Formula, Symmetry, lab value, Theory, Mean atomic volume [A^3/atom]
monoclinic BiI3 (bismuth triiodide), "C2/m, monoclinic", BiI3 (R-3): volume 42.23 Å³/atom (diffraction), r²SCAN+rVV10, 43.4
ThTe2, Immm, -, r²SCAN+rVV10, 32.0
cubic Cs2InGaBr6, "Fm-3m, cubic", -, r²SCAN+rVV10, 34.3
rhombohedral BiNb2Se4, "R-3m, rhombohedral", -, DFT (r2SCAN), 23.6
monoclinic AgCrGeS4, "P2/m, monoclinic", -, DFT (r2SCAN), 19.3
tetragonal Hf2Au2GaAl, "P-4m2, tetragonal", -, hybrid DFT (HSE06), 20.3
RhAsS, Pmn21, -, DFT (r2SCAN), 16.8
hexagonal NaGeAs, "P6_3mc, hexagonal", -, r²SCAN+rVV10, 23.1
monoclinic NaLi(N3)2, "C2/m, monoclinic", -, r²SCAN+rVV10, 11.9
SmBiB2O6, P-1, -, DFT (r2SCAN), 11.8
Ba2Bi2Sb, Immm, -, r²SCAN+rVV10, 37.6
orthorhombic Li5Sn6, "Immm, orthorhombic", -, r²SCAN+rVV10, 21.1
monoclinic Mo3Te2O15, "Cc, monoclinic", -, DFT (r2SCAN), 12.2
trigonal PtTe2 (platinum ditelluride), "P-3m1, trigonal", volume 24.43 Å³/atom (diffraction), rev-vdW-DF2, 25.1
LiVWO6, Cm, -, r²SCAN+rVV10, 11.4
cubic LiPdBe2, "Fm-3m, cubic", -, DFT (r2SCAN), 10.7
LaAcI2Br4, Pm, -, r²SCAN+rVV10, 34.8
1T-Lu2CCl2, -, -, r²SCAN+D4, 20.4
Sc2RuPt, Fm-3m, -, DFT (r2SCAN), 16.8
hexagonal PuCo3B2, "P6/mmm, hexagonal", -, DFT (r2SCAN), 10.8
Sr2DyNbO6, P21/c, -, DFT (r2SCAN), 14.1
tetragonal BiOI, P4/nmm, "volume 24.34 Å³/atom (295 K, diffraction)", DFT (r2SCAN), 25.7
RaSn2P2, Pnma, -, DFT (r2SCAN), 29.0
Na3AuS2, R-3c, volume 23.31 Å³/atom (diffraction), r²SCAN+rVV10, 22.7
tetragonal Cd2SnS4, "I-42m, tetragonal", -, DFT (r2SCAN), 26.8
AgInSiSe4, I-4, -, DFT (r2SCAN), 27.6
cubic LuGa3, "Pm-3m, cubic", volume 18.11 Å³/atom (diffraction), DFT (r2SCAN), 18.0
Li2SnGeS4, Cm, -, r²SCAN+rVV10, 21.1
rhombohedral AcBO3, "R3m, rhombohedral", -, r²SCAN+rVV10, 13.0
LiSbTe2, Fd-3m, -, DFT (r2SCAN), 28.6
triclinic CuIn2Si2As5, "P1, triclinic", -, hybrid DFT (HSE06), 23.5
Li2CuBSb2, P-4m2, -, DFT (r2SCAN), 16.5